Computed values

r2SCAN0 predicts that cubic gallium(III) phosphide (remark: without LO-TO splitting) has a maximum zone-center phonon frequency (no LO-TO splitting) of 371 cm⁻¹. As measured, it has a highest zone-centre phonon of 365 cm⁻¹ (zincblende, quoted experimental phonon frequency).
r2SCAN+rVV10 predicts that inverse spinel NFO (space group Imma) (remark: without LO-TO splitting) has a maximum zone-center phonon frequency (no LO-TO splitting) of 681 cm⁻¹. In the lab, NiFe2O4 (alloy, Fd-3m) shows a highest zone-centre phonon of 705 cm⁻¹ (295 K, polarized Raman).
PBE+D3 gives rock-salt AgBr (space group Fm-3m) (remark: without LO-TO splitting) a maximum zone-center phonon frequency (no LO-TO splitting) of 87 cm⁻¹. When it is measured, the highest zone-centre phonon is 85 cm⁻¹ (25 K, far-infrared reflection).
PBEsol predicts that zircon-type ytterbium orthophosphate (remark: without LO-TO splitting) has a maximum zone-center phonon frequency (no LO-TO splitting) of 1030 cm⁻¹. As measured, it has a highest zone-centre phonon of 1065 cm⁻¹ (295 K, micro-Raman).
MS2 gives vanadium aluminum carbide MAX phase (remark: without LO-TO splitting) a maximum zone-center phonon frequency (no LO-TO splitting) of 711 cm⁻¹.
PBEsol, harmonic, on the crystal relaxed again in that gives xenotime yttrium orthophosphate (space group I4_1/amd) (remark: without LO-TO splitting) a maximum zone-center phonon frequency (no LO-TO splitting) of 1036 cm⁻¹. Experiment gives it a highest zone-centre phonon of 1058 cm⁻¹ (Raman).
PBE0 predicts that stannite CCoTS (remark: without LO-TO splitting) has a maximum zone-center phonon frequency (no LO-TO splitting) of 357 cm⁻¹.
rVV10 gives Cu2ZnSnSe4 (space group I-42m) (remark: without LO-TO splitting) a maximum zone-center phonon frequency (no LO-TO splitting) of 208 cm⁻¹. Experiment gives Cu2ZnSnSe4 (I-4) a highest zone-centre phonon of 236 cm⁻¹ (powder, Raman).
r2SCAN-L predicts that antimony selenoiodide (space group Pnma) (remark: without LO-TO splitting) has a maximum zone-center phonon frequency (no LO-TO splitting) of 215 cm⁻¹. As measured, SbSeI (Pnma) has a highest zone-centre phonon of 206 cm⁻¹ (film, Raman scattering).
rev-vdW-DF2 gives perovskite KCuF3 (space group I4/mcm) (remark: without LO-TO splitting) a maximum zone-center phonon frequency (no LO-TO splitting) of 462 cm⁻¹.
BEEF-vdW predicts that URu2Si2 (space group I4/mmm) (remark: without LO-TO splitting) has a maximum zone-center phonon frequency (no LO-TO splitting) of 423 cm⁻¹. In the lab, it shows a highest zone-centre phonon of 434 cm⁻¹ (body-centred tetragonal, single crystal, 300 K, Raman scattering).
B3LYP predicts that B1 calcium selenide (remark: without LO-TO splitting) has a maximum zone-center phonon frequency (no LO-TO splitting) of 164 cm⁻¹. When it is measured, the highest zone-centre phonon is 168 cm⁻¹ (single crystal, infrared reflection).
r2SCAN0 predicts that 2H-aluminum nitride (remark: without LO-TO splitting) has a maximum zone-center phonon frequency (no LO-TO splitting) of 766 cm⁻¹. Experiment gives AlN (F-43m) a highest zone-centre phonon of 646 cm⁻¹ (film, infrared spectroscopic ellipsometry).
RPBE gives CoTiO3 (space group R-3) (remark: without LO-TO splitting) a maximum zone-center phonon frequency (no LO-TO splitting) of 626 cm⁻¹. In the lab, it shows a highest zone-centre phonon of 695 cm⁻¹ (powder, Raman spectroscopy).
optB88-vdW gives elpasolite CABB (remark: without LO-TO splitting) a maximum zone-center phonon frequency (no LO-TO splitting) of 174 cm⁻¹. Experimentally, Cs2AgBiBr6 (Fm-3m) has a highest zone-centre phonon of 177.3 cm⁻¹ (single crystal, multi-wavelength Raman spectroscopy).
LAK gives rutile manganese difluoride (remark: without LO-TO splitting) a maximum zone-center phonon frequency (no LO-TO splitting) of 485 cm⁻¹. When MnF2 (P42/mnm) is measured, the highest zone-centre phonon is 476 cm⁻¹ (polarized Raman scattering at room temperature).
PET-OMAD, harmonic, on a structure that the potential relaxed and DFT didn't gives rock salt lithium bromide (remark: without LO-TO splitting) a maximum zone-center phonon frequency (no LO-TO splitting) of 177 cm⁻¹. In experiments on LiBr (Fm-3m), the highest zone-centre phonon is 170 cm⁻¹ (film, far-infrared transmission).
PBE+D3 gives chalcopyrite ZGP (space group I-42d) (remark: without LO-TO splitting) a maximum zone-center phonon frequency (no LO-TO splitting) of 392 cm⁻¹. In experiments on it, the highest zone-centre phonon is 399 cm⁻¹ (optical phonon spectroscopy).
rev-vdW-DF2 predicts that wurtzite BeO (space group P63mc) (remark: without LO-TO splitting) has a maximum zone-center phonon frequency (no LO-TO splitting) of 875 cm⁻¹. As measured, it has a highest zone-centre phonon of 1097 cm⁻¹ (bromellite, Raman).
BEEF-vdW predicts that Ba2YCu3O7 (space group Pmmm) (remark: without LO-TO splitting) has a maximum zone-center phonon frequency (no LO-TO splitting) of 542 cm⁻¹.
AM05 predicts that rock salt rubidium chloride (space group Fm-3m) (remark: without LO-TO splitting) has a maximum zone-center phonon frequency (no LO-TO splitting) of 99 cm⁻¹. Experiment gives RbCl (Fm-3m) a highest zone-centre phonon of 118 cm⁻¹ (film, far-infrared transmission).
r2SCAN+D4 predicts that Cu3N (space group Pm-3m) (remark: without LO-TO splitting) has a maximum zone-center phonon frequency (no LO-TO splitting) of 680 cm⁻¹. As measured, Cu3N (cubic anti-ReO3, Pm-3m) has a highest zone-centre phonon of 629.1 cm⁻¹ (film, FTIR reflectivity and transmissivity).
r2SCAN+D3 gives T′-neodymium cuprate (space group I4/mmm) (remark: without LO-TO splitting) a maximum zone-center phonon frequency (no LO-TO splitting) of 519 cm⁻¹. When it is measured, the highest zone-centre phonon is 511 cm⁻¹ (tetragonal T' structure, single crystal, infrared reflectivity).
AM05 gives Sn4As3 (space group R-3m) (remark: without LO-TO splitting) a maximum zone-center phonon frequency (no LO-TO splitting) of 165 cm⁻¹. Measurements on Sn4As3 (R3m) find a highest zone-centre phonon of 178 cm⁻¹ (single crystal, polarized Raman).